{"compound": "hexagonal Sc₄ZrP₅", "space_group": "P6₃/mmc", "method": "DFT-r2SCAN", "net magnetization [μ_B/atom]": 0.00}
{"compound": "monoclinic Zr₂V₂C₃", "space_group": "C2/m", "method": "DFT-r2SCAN", "heat of formation [eV per atom]": -0.81}
{"compound": "monoclinic Ca₂BiTaO₆", "space_group": "P2₁", "system": "temperature: 300", "method": "DFT-r2SCAN", "lattice thermal conductivity κL in the c direction at 300 K from the phonon BTE with the r2SCAN functional [W m-1 K-1]": 1.90}
{"compound": "Lu3SiSe2", "space_group": "Immm", "method": "DFT-r2SCAN", "shear elastic modulus [GPa]": 55.2, "Young's modulus (Y) [GPa]": 135}
{"compound": "InC3Br", "space_group": "R-3m", "method": "DFT-HSE06", "calculated minimum direct band gap [eV]": 0.06}
{"compound": "orthorhombic Tb₃PSe₂", "space_group": "Immm", "method": "DFT-r2SCAN", "heat of formation [eV per atom]": -2.07}
{"compound": "rhombohedral RbPbAt₃", "space_group": "R3c", "method": "DFT-r2SCAN", "r2SCAN electronic dielectric constant": 5.89}
{"compound": "cubic Ag₂O", "method": "r2SCAN+rVV10", "calculated electronic band gap [eV]": 0.24, "experimental value": "band gap = 1.2 eV"}
{"compound": "monoclinic Zn₂Si₅O₁₂", "space_group": "P2₁", "method": "DFT-r2SCAN", "volumetric mass density [g/cm^3]": 2.99, "decomposition energy (negative if stable) [meV per atom]": 29, "cohesive energy [eV per atom]": 5.89}
{"compound": "monoclinic In₄Ge₄Si₄AsP₃", "space_group": "Cm", "method": "r2SCAN+rVV10", "bulk modulus K [GPa]": 74}
{"compound": "Zn3GaSbTe3", "space_group": "Pmm2", "method": "r2SCAN+rVV10", "atomic volume [A^3/atom]": 28.3}
{"compound": "rhombohedral Ba₂Ni₂Ir", "space_group": "R3̄m", "method": "r2SCAN+rVV10, for the best-conducting or the mean polarisation", "remark": "above a zero of ε1 at 0.97 eV that is too damped to count", "lowest plasmon excitation energy (polarization-averaged or polarized along the best-conducting direction) [eV]": 6.81}
{"compound": "monoclinic LaCuTeSe", "space_group": "P2₁/c", "method": "AMSET without the carriers' screening of phonons (r2SCAN's bands fitted to HSE06's, with spin-orbit coupling)", "relative contribution of polar optical phonons to hole scattering in the pure crystal at 600 K [%]": 100, "p-type power factor anisotropy at 600 K (AMSET, best-axis peak over worst-axis value at the same doping)": 1.1, "peak thermoelectric power factor (PF) for holes along the most favorable axis calculated with AMSET at 600 K [μW/(cm K²)]": 8.5, "AMSET-predicted p-type electrical conductivity at a carrier density of 10¹⁹ cm⁻³ and T = 600 K [S/cm]": 44, "μp from AMSET at 600 K and 10¹⁹ holes/cm³ [cm²/(V s)]": 28}
{"compound": "rhombohedral CrZrV₂O₆", "space_group": "R3", "method": "r2SCAN, at 300 K with vibrations", "V(300 K) from r2SCAN with phonon contributions [A^3/atom]": 10.85}
{"compound": "Dy2LuPbB", "space_group": "P4/mmm", "system": "(100) surface", "method": "DFT-r2SCAN", "surface formation energy [J m⁻²]": 1.14}
{"compound": "rhombohedral B₂₂P₃S₄", "space_group": "R3̄m", "method": "DFT-HSE06", "calculated minimum direct band gap [eV]": 3.99}
{"compound": "LiBe2NbO4", "space_group": "P63/mmc", "system": "element: O", "method": "r2SCAN, with a core hole", "average O 1s core-electron binding energy (CEBE) in the core-hole approach [eV]": 530.80, "span of 1s XPS binding energies over all oxygen sites [eV]": 0.03}
{"compound": "orthorhombic La₂PdO₄", "space_group": "Cmce", "system": "NM calculation", "method": "DFT-r2SCAN", "atomic volume [A^3/atom]": 15.1, "experimental value": "La2PdO4 (I4/mmm): volume = 14.82 Å³/atom (diffraction)"}
{"compound": "FeCo3Ga4", "space_group": "P4/mmm", "method": "Meep, on r2SCAN", "wire-grid polarizer extinction ratio at 365 nm [dB]": 23.5, "transmission of the wire grid at 365 nm [%]": 66}
{"compound": "Sr2GaNbO6", "space_group": "Fm-3m", "method": "PBE0", "net magnetization [μ_B/atom]": 0.00}
{"compound": "orthorhombic YZrRu (112) surface", "space_group": "Pnma", "method": "DFT-PBEsol", "surface formation energy [J m⁻²]": 1.52}
{"compound": "orthorhombic SrCaMn₂Bi₂H₂ (102) surface", "space_group": "Pmma", "method": "DFT-r2SCAN", "surface formation energy [J m⁻²]": 0.62}
{"compound": "rhombohedral MgSi₂P₂Cl₂", "space_group": "R3̄m", "method": "r2SCAN+rVV10", "heat of formation [eV per atom]": -1.04}
{"compound": "monoclinic Li₂Ti₅N₇ (102̄) surface", "space_group": "C2/m", "method": "DFT-r2SCAN", "work function φ [eV]": 3.44}
{"compound": "orthorhombic AgCuWTe₄", "space_group": "I222", "method": "DFT-r2SCAN", "net magnetization [μ_B/atom]": 0.00}
{"compound": "orthorhombic Ge₁₇Si₃Se₃₆S₄", "space_group": "P222", "method": "HSEsol", "calculated electronic band gap [eV]": 1.91}
{"compound": "Cu3Be2B3S8", "space_group": "P-4", "method": "DFT-HSE06", "calculated minimum direct band gap [eV]": 2.89, "volumetric mass density [g/cm^3]": 3.63, "decomposition energy (negative if stable) [meV per atom]": 22}
{"compound": "EuZnIn", "space_group": "Pnma", "method": "DFT-r2SCAN", "volumetric mass density [g/cm^3]": 7.38, "decomposition energy (negative if stable) [meV per atom]": -5, "cohesive energy [eV per atom]": 2.51, "density of states at the Fermi level [per eV per atom]": 0.81}
{"compound": "trigonal CsNi₂CoO₆", "space_group": "P3̄1m", "system": "temperature: 600, bands: hse06, carriers: electrons, doping: 19", "method": "AMSET without the carriers' screening of phonons (r2SCAN's bands fitted to HSE06's, with spin-orbit coupling)", "AMSET-calculated electron mobility μe at 600 K [cm²/(V s)]": 1, "μe (AMSET, 600 K, second-best axis) [cm²/(V s)]": 1, "Fröhlich scattering fraction for electrons in the impurity-free crystal at 600 K [%]": 97, "inverse electron lifetime due to polar phonons in the impurity-free crystal at 600 K [per ps]": 642.7, "AMSET carrier mobility at an n-type doping level of 10¹⁹ cm⁻³ and T = 600 K [cm²/(V s)]": 1, "n-type electrical conductivity from AMSET at a carrier density of 10¹⁹ cm⁻³ and T = 600 K [S/cm]": 1}
{"compound": "byströmite (MgSb₂O₆)", "method": "DFT-r2SCAN", "atomic volume [A^3/atom]": 11.2, "experimental value": "volume = 10.97 Å³/atom (diffraction)"}
{"compound": "Y2TeI2", "space_group": "R-3m", "method": "r2SCAN+rVV10", "heat of formation [eV per atom]": -1.51}
{"compound": "CsLiZn2Te3", "space_group": "P42/mmc", "method": "r2SCAN+rVV10", "net magnetization [μ_B/atom]": 0.00}